Ni2Al5 in R-3m (+1.6% biaxial strain in the (0001) plane) was studied in DFT (LDA), where its a-axis lattice constant equals 2.835 Å, its unit-cell edge length c equals 42.02 Å, its ρ_calc equals 4.296 g/cm³, its mean nearest-neighbor separation equals 2.476 Å, its shortest bond length from Ni to its first coordination sphere equals 2.416 Å and its longest Ni bond length in the first coordination shell equals 2.435 Å.

Within DFT-PBEsol, ordered CuIn₀.₅Al₁.₅ in Fmm2 is found to have an a-axis lattice constant of 4.962 Å, a cell length b of 8.764 Å, a unit-cell edge length c of 8.667 Å, a ρ_calc of 5.689 g/cm³, a mean nearest-neighbor separation of 2.566 Å and a shortest bond length from In to its first coordination sphere of 2.683 Å.

As measured, AuZn (Pm-3m) has a = 3.147 Å (diffraction). Within DFT-PBE, B2 AuZn in Pm-3m is found to have an a-axis lattice constant of 3.187 Å, a ρ_calc of 13.46 g/cm³, a mean nearest-neighbor separation of 2.760 Å, a shortest bond length from Au to its first coordination sphere of 2.760 Å and a longest Au bond length in the first coordination shell of 2.760 Å.

Within DFT-PBE, TiVO4 in Cmmm (-1% uniaxial strain along [001]) is found to have an a-axis lattice constant of 6.538 Å, a cell length b of 6.597 Å, a unit-cell edge length c of 2.874 Å, a ρ_calc of 4.363 g/cm³, a mean nearest-neighbor separation of 1.928 Å and a shortest bond length from O to its first coordination sphere of 1.919 Å.

Within PBE+D3(BJ), VPtTe₄ in P2/m is found to have an a-axis lattice constant of 5.638 Å, a cell length b of 3.838 Å, a unit-cell edge length c of 6.850 Å, a ρ_calc of 8.476 g/cm³, a mean nearest-neighbor separation of 2.694 Å and a conventional-cell β of 90.75 deg.

Experiment gives unstrained ZrS2 (hexagonal, P-3m1) a density of 3.87 g/cm³. Within DFT-PBEsol, ZrS₂ in P2₁/c (biaxial ε_∥ = -2.4%, (001) plane) is found to have an a-axis lattice constant of 5.899 Å, a cell length b of 6.194 Å, a unit-cell edge length c of 6.438 Å, a ρ_calc of 4.433 g/cm³, a mean nearest-neighbor separation of 2.495 Å and a shortest bond length from Zr to its first coordination sphere of 2.439 Å.

Within DFT-PBEsol, Ti2Ta2NbCo5 in P4/mmm (-3% biaxial strain in the (110) plane) is found to have an a-axis lattice constant of 2.838 Å, a unit-cell edge length c of 16.17 Å, a ρ_calc of 10.80 g/cm³, a mean nearest-neighbor separation of 2.483 Å, a shortest bond length from Co to its first coordination sphere of 2.380 Å and a strain perpendicular to the (110) plane of 4.357 %.

Experimentally, K4ZnP2 (R-3m) has a = 5.664, c = 26.101 Å (diffraction). Within DFT-r2SCAN, K₄ZnP₂ in R3̄m is found to have an a-axis lattice constant of 5.631 Å, a unit-cell edge length c of 26.10 Å, a ρ_calc of 1.972 g/cm³, a mean nearest-neighbor separation of 2.828 Å, a shortest bond length from Zn to its first coordination sphere of 2.194 Å and a longest Zn bond length in the first coordination shell of 2.194 Å.

Within DFT-PBEsol, CdHg4S5 in R3m (-1.6% biaxial strain in the (0001) plane) is found to have an a-axis lattice constant of 4.083 Å, a unit-cell edge length c of 51.52 Å, a ρ_calc of 7.199 g/cm³, a mean nearest-neighbor separation of 2.520 Å, a shortest bond length from S to its first coordination sphere of 2.513 Å and a longest S bond length in the first coordination shell of 2.533 Å.

ordered Zr₀.₃₇₅Ti₀.₆₂₅Si in Pmm2 (P = 2 GPa) was studied in DFT-PBE, where its a-axis lattice constant equals 3.708 Å, its cell length b equals 7.550 Å, its unit-cell edge length c equals 9.068 Å, its ρ_calc equals 4.824 g/cm³ and its mean nearest-neighbor separation equals 2.647 Å.

In experiments on unstrained YGa2 (P6/mmm), a = 4.2, c = 4.1 Å. Within DFT-r2SCAN, YGa₂ in P6/mmm (under uniaxial strain of +3% in the [0001] direction) is found to have an a-axis lattice constant of 4.159 Å, a unit-cell edge length c of 4.265 Å, a ρ_calc of 5.935 g/cm³, a mean nearest-neighbor separation of 2.671 Å, a shortest bond length from Ga to its first coordination sphere of 2.401 Å and a longest Ga bond length in the first coordination shell of 2.401 Å.

Ti₂V₄TaNbSi₈ in Amm2 was studied in DFT-PBEsol, where its a-axis lattice constant equals 7.964 Å, its cell length b equals 5.994 Å, its unit-cell edge length c equals 9.400 Å, its ρ_calc equals 5.907 g/cm³, its mean nearest-neighbor separation equals 2.559 Å and its shortest bond length from Ta to its first coordination sphere equals 2.629 Å.

Within DFT-PBEsol, RuRhCo2 in Cmmm (+0.8% biaxial strain in the (001) plane) is found to have an a-axis lattice constant of 5.212 Å, a cell length b of 7.152 Å, a unit-cell edge length c of 2.563 Å, a ρ_calc of 11.19 g/cm³, a mean nearest-neighbor separation of 2.557 Å and a shortest bond length from Co to its first coordination sphere of 2.557 Å.

VWSi₄ in Cmmm (under uniaxial strain of -0.5% in the [100] direction) was studied in DFT-r2SCAN, where its a-axis lattice constant equals 4.466 Å, its cell length b equals 7.787 Å, its unit-cell edge length c equals 4.484 Å, its ρ_calc equals 7.392 g/cm³, its mean nearest-neighbor separation equals 2.564 Å and its shortest bond length from V to its first coordination sphere equals 2.578 Å.

ordered Sn₀.₁₂₅Ge₀.₁₂₅Si₀.₇₅ in P4̄2m was studied in DFT-PBE, where its a-axis lattice constant equals 5.645 Å, its unit-cell edge length c equals 5.653 Å, its ρ_calc equals 3.317 g/cm³, its mean nearest-neighbor separation equals 2.423 Å, its shortest bond length from Sn to its first coordination sphere equals 2.552 Å and its longest Sn bond length in the first coordination shell equals 2.552 Å.

Ge2SbGaTe5 in P3m1 (-1.5% biaxial strain in the (0001) plane) was studied in rev-vdW-DF2, where its a-axis lattice constant equals 4.132 Å, its unit-cell edge length c equals 17.04 Å, its ρ_calc equals 6.425 g/cm³, its mean nearest-neighbor separation equals 2.912 Å, its shortest bond length from Ga to its first coordination sphere equals 2.763 Å and its longest Ga bond length in the first coordination shell equals 3.084 Å.

Within DFT-PBEsol, Ti5Te2Se2 in C2/m is found to have an a-axis lattice constant of 13.78 Å, a cell length b of 3.539 Å, a unit-cell edge length c of 9.548 Å, a ρ_calc of 6.366 g/cm³, a mean nearest-neighbor separation of 2.616 Å and a conventional-cell β of 133.0 deg.

Within rev-vdW-DF2, InBNP in P3m1 is found to have an a-axis lattice constant of 2.923 Å, a unit-cell edge length c of 14.94 Å, a ρ_calc of 5.126 g/cm³ and a mean nearest-neighbor separation of 2.083 Å.

Within PBE+D3(BJ), ordered Ta₀.₅Nb₀.₅S₂ in P3̄m1 (under uniaxial strain of -1.2% in the [11̄00] direction) is found to have an a-axis lattice constant of 3.296 Å, a unit-cell edge length c of 23.05 Å, a ρ_calc of 6.112 g/cm³, a mean nearest-neighbor separation of 2.461 Å, a shortest bond length from Nb to its first coordination sphere of 2.461 Å and a longest Nb bond length in the first coordination shell of 2.467 Å.

ordered Ta₁.₆Nb₀.₄C in C2/m (under uniaxial strain of +3% in the [100] direction) was studied in DFT-PBEsol, where its a-axis lattice constant equals 19.44 Å, its cell length b equals 3.096 Å, its unit-cell edge length c equals 7.189 Å, its ρ_calc equals 13.52 g/cm³, its mean nearest-neighbor separation equals 2.176 Å and its shortest bond length from Ta to its first coordination sphere equals 2.172 Å.

Within DFT-PBEsol, Cs₆ZnSnS₆ in Cm (biaxial ε_∥ = +2.4%, (100) plane) is found to have an a-axis lattice constant of 9.000 Å, a cell length b of 14.01 Å, a unit-cell edge length c of 8.372 Å, a ρ_calc of 3.820 g/cm³, a mean nearest-neighbor separation of 2.786 Å and a shortest bond length from Sn to its first coordination sphere of 2.394 Å.

Within DFT-PBEsol, CoNiO₃ in R3̄ (biaxial ε_∥ = -1.5%, (0001) plane) is found to have an a-axis lattice constant of 4.710 Å, a unit-cell edge length c of 13.21 Å, a ρ_calc of 6.500 g/cm³, a mean nearest-neighbor separation of 1.859 Å, a shortest bond length from O to its first coordination sphere of 1.850 Å and a longest O bond length in the first coordination shell of 1.982 Å.

Measurements on unstrained Ag3BO3 (R-3c) find a = 9.878, c = 13.512 Å (diffraction). Within DFT-PBE, Ag3BO3 in R-3c (+0.75% biaxial strain in the (0001) plane) is found to have an a-axis lattice constant of 9.899 Å, a unit-cell edge length c of 14.19 Å, a ρ_calc of 6.329 g/cm³, a mean nearest-neighbor separation of 1.715 Å, a shortest bond length from Ag to its first coordination sphere of 2.149 Å and a longest Ag bond length in the first coordination shell of 2.150 Å.

When TiO2 (C2/m) is measured, a = 12.197, b = 3.754, c = 6.535 Å (on the paper's own axes) and the density is 3.73 g/cm³ (TiO2(B), monoclinic). TiO₂(B) was studied in DFT (LDA), where its a-axis lattice constant equals 12.08 Å, its cell length b equals 3.705 Å, its unit-cell edge length c equals 6.477 Å, its ρ_calc equals 3.828 g/cm³, its mean nearest-neighbor separation equals 1.839 Å and its conventional-cell β equals 107.0 deg.